## CaMnSi2O6 (R-3)
PET-OMat-S (machine-learned potential) results
G_H: 33.14 GPa
Hill Young's modulus E_H: 87.37 GPa
second-order elastic constant C11: 166.3 GPa
second-order elastic constant C12: 71.63 GPa
second-order elastic constant C13: 49.89 GPa
second-order elastic constant C33: 89.69 GPa

## Cd2Mg2STe3 (P3m1)
r²SCAN+SOC results
V/N: 31.7 Å³/atom

## In3AlPAs3 (R3m)
HSE06 results
theoretical direct band gap: 1.055 eV

## AuSn (#221)
PBEsol results
V/N: 21.1 Å³/atom
expt.: AuSn (P63/mmc): volume = 22.35 Å³/atom (diffraction)

## Li₃AgI₄ (#121)
SevenNet-0 (machine-learned potential) results
V/N: 34.0 Å³/atom

## PbZn₃Te₄ (#160)
PBEsol results
theoretical energy gap: 0.55 eV

## BaLu₂O₃ (#164)
PBEsol results
crystal density: 10.03 g/cc
mean NN distance: 2.351 Å
a-axis length: 3.427 Å
lattice parameter c: 8.717 Å
average of the 6 shortest interatomic distances from the Lu site: 2.313 Å

## LaAlF₆ (#225)
PBEsol results
minimum optical phonon frequency ω_min at the Γ point (imaginary modes negative): 17.27 cm-1
average ε_∞: 1.987
direction-averaged n(0): 1.410
optical anisotropy Δn (n_e − n_o): 0.000